Simulation summary

compound  symmetry  case  theory  remark  result  measured
trigonal K6O2Te  P-31m  -  PBEsol  -  theoretical smallest direct gap 0.994 eV  -
tetragonal GaAl4N2P3  I-4m2  -  r²SCAN  -  formation energy -0.8 eV per atom  -
Ba2Ag2S2Se  C2/m  +3% biaxial strain in the (001) plane, other dimensions held  PBEsol  without LO-TO splitting  highest zone-center phonon 218 cm⁻¹  -
rhombohedral MgCdO2  R-3m  -  r²SCAN  without LO-TO splitting  highest zone-center phonon 518 cm⁻¹  -
Y2Ir2In  Immm  -  HISS  -  volume 21 Å³ per atom  -
rhombohedral InYTe2  R3m  -  HSE06  -  electron effective mass 0.38 electron masses  -
CdZnOS  P4/nmm  -  WC  doubtful: it includes the strain energy of another functional's geometry  formation energy -0.8 eV per atom  -
yavapaiite-type BaGeP2O8  C2/m  -  HSE06  -  theoretical band gap 6.5 eV  -
rhombohedral Bi4Te3  R-3m  -  GFN1-xTB (tight binding)  -  lowest optical phonon at the zone centre (negative if imaginary) 16.82 cm⁻¹  -
MnP-type palladium monosilicide  -  -  LDA  -  density of states within about 0.2 eV of the Fermi level 0.281 states/eV per atom  -
orthorhombic Co5Si  Cmmm  -  PBEsol+DMFT  -  largest lasting moment of a d shell in the paramagnet 0.496 μB; largest instantaneous moment of a d shell 1.516 μB; mass enhancement of the quasiparticles 1.781  -
zircon-type scandium orthovanadate  I41/amd  -  HISS  -  theoretical smallest direct gap 5.059 eV  optical gap 3.49 eV (77 K, lowest band of the luminescence excitation spectrum)